Fe2LuSi2 (I4/mmm)
functional: DFT (PBE)
density of states within about 0.2 eV of the Fermi level: 0.981 states/eV per atom

rock-salt zirconium(IV) carbide
functional: DFT (PBEsol)
density of states within about 0.2 eV of the Fermi level: 0.152 states/eV per atom
mean Fermi velocity: 5.633 10⁵ m/s

spinel manganese thiochromite
functional: DFT-LDA
remark: not the ground state
largest spin moment on one atom: 4.001 μB
measured: ordered moment = 4.7 μB (powder, for Mn, 4.2 K, neutron diffraction)

Al4TeSe2S (P3m1), biaxially strained by -0.75% in the (0001) plane
functional: DFT-LDA
volume: 24 Å³/atom